Computed values

HSE06 hybrid DFT gives KLu2F7 (space group Cmmm) a computed band gap of 8.6 eV.

r2SCAN meta-GGA predicts that double perovskite Ba2ScSbO6 has a density of 6.42 g/cm³, an energy above competing phases of -126 meV/atom and a cohesive energy of 5.72 eV/atom. When Ba2ScSbO6 (tetragonal) is measured, the density is 6.54 g/cm³.

r2SCAN meta-GGA gives wurtzite lithium chloride a shear modulus of 9.3 GPa and a Young's modulus of 24.9 GPa. In experiments on LiCl (Fm-3m), the shear modulus is 19.3 GPa. In experiments on LiCl (NaCl structure, Fm-3m), the Young's modulus is 47.97 GPa (polycrystal, 298 K, Voigt-Reuss-Hill average of single-crystal constants, from single-crystal elastic constants).

r2SCAN meta-GGA predicts that YNiAs (space group P-6m2) has a formation energy of -1.2 eV per atom.

phonons at Γ and the response to a field (r2SCAN) predicts that InSbO4 (indium antimonate) (space group I41md) (temperature: 300, bands: hse06, carriers: holes, doping: 19) has a static permittivity, as AMSET was given it of 12.5 and a polar phonon's effective energy of 63 meV.

DFT (PBEsol) predicts that Sc2Zr2MoTc7 (space group R3m) has a logarithmic mean energy of the phonons that couple of 15.5 meV, a London penetration depth without defects of 66 nm, a coherence length without defects of 16 nm, a spread of the superconducting gap over the Fermi surface of 35 % and a product of λ and the phonons' mean square energy of 358 meV².

linear response in PBEsol gives SrCuAl2Si (space group I4mm) an electron-phonon coupling λ of 0.21.

a calculation of effective masses (r2SCAN on HSE06's structure, without spin-orbit coupling) predicts that Ba2CdWO6 (space group R-3) has a hole mass in the lightest direction of 0.91 mₑ, a hole mass in the heaviest direction of 1.01 mₑ, a holes' distance to the next band at their edge of 0.32 eV, an electrons' least distance to the next band, among the states near their edge of 0.45 eV and a holes' least distance to the next band, among the states near their edge of 0.00 eV.

r2SCAN+rVV10 gives KSn2F5 (potassium pentafluorodistannate(II)) (space group I4/mmm) a density of 4.69 g/cm³, an energy above competing phases of -9 meV/atom and a cohesive energy of 4.18 eV/atom.

r2SCAN+rVV10 gives RbAlSi2Te6 (space group P1) a formation energy of -0.5 eV per atom.

r2SCAN meta-GGA gives HfGeS (space group P4/nmm) a volume of 17 Å³ per atom. As measured, it has a volume of 17.25 Å³/atom (diffraction).

r2SCAN+rVV10 gives vacancy-ordered double perovskite Cs2PdI6 a volume of 40 Å³ per atom.